DFT results

| crystal | symmetry | case | functional | remark | result | measured |
|---|---|---|---|---|---|---|
| Mo3S4Te2 | - | sheet, uniaxial ε = +0.8% along the shortest lattice translation | PBEsol | - | lattice constant a 3.280 Å; lattice constant b 16.76 Å; mean distance to the nearest neighbour 2.457 Å; height between the outermost atoms 3.513 Å; shortest distance from Mo to its first shell of neighbours 2.372 Å; longest distance from Mo to its first shell of neighbours 2.699 Å | - |
| yttrium tantalum oxide (Y3TaO7) | C2221 | - | PBEsol | - | volume 13.1 Å³ per atom | volume 13.17 Å³/atom (diffraction) |
| HfRe | P-6m2 | - | PBE | doubtful | formation energy 0.24 eV per atom | - |
| GdTeO3F | P-1 | - | PBE+U | - | lattice constant a 4.526 Å; lattice constant b 6.855 Å; lattice constant c 7.225 Å | - |
| Ge2NbO8Sc | I-4 | under uniaxial strain of +2% in the [001] direction | PBEsol | - | mean transverse strain -0.407 % | - |
| In2GaAlAs4 | Pmm2 | on the lattice of In2GaAlSb4 | PBE | - | mean distance to the nearest neighbour 2.743 Å; mean distance from the As site to its 4 nearest neighbours 2.786 Å | - |
| TaNbN2 | P321 | - | SevenNet-l3i5 (machine-learned potential) | - | formation energy -1.14 eV per atom | - |
| Ce-Rh-Cd-In compound CeRhCd2In3 | P-4m2 | (100) biaxial strain, ε = +2% | PBEsol | - | magnetic moment 0.09 μB per atom | - |